DFT results

formula; symmetry; case; method; remark; ω_max(Γ) [1/cm]; measured
SiGe; P3m1; +3.6% uniaxial strain along [11-20]; PBEsol; without LO-TO splitting; 468; Si0.5Ge0.5 (diamond-type random alloy, Fd-3m): highest zone-centre phonon 490 cm⁻¹ (film, 300 K, Raman scattering)
PtS2; P-3m1, no. 164; -1.6% biaxial strain in the (0001) plane; PBE+D3(BJ); without LO-TO splitting; 338; PtS2 (P-3m1): highest zone-centre phonon 343 cm⁻¹ (film, Raman)